DFT-r2SCAN gives anti-Th3P4-type La4Sb3 a volume of 32.8 Å³ per atom. As measured, it has a volume of 32.08 Å³/atom (diffraction).
DFT-r2SCAN gives Pd5B2 (palladium boride) in C2/c a spin polarisation of the current, negative for the minority spin of 0.0 %, a lowest plasma frequency of any direction of 3.80 eV, a highest plasma frequency of any direction of 4.41 eV, a resistivity times mean free path of 15.5 10⁻¹⁶ Ω m², a resistivity times mean free path, along the best axis of 14.2 10⁻¹⁶ Ω m² and a resistivity times mean free path, along the worst axis of 18.9 10⁻¹⁶ Ω m².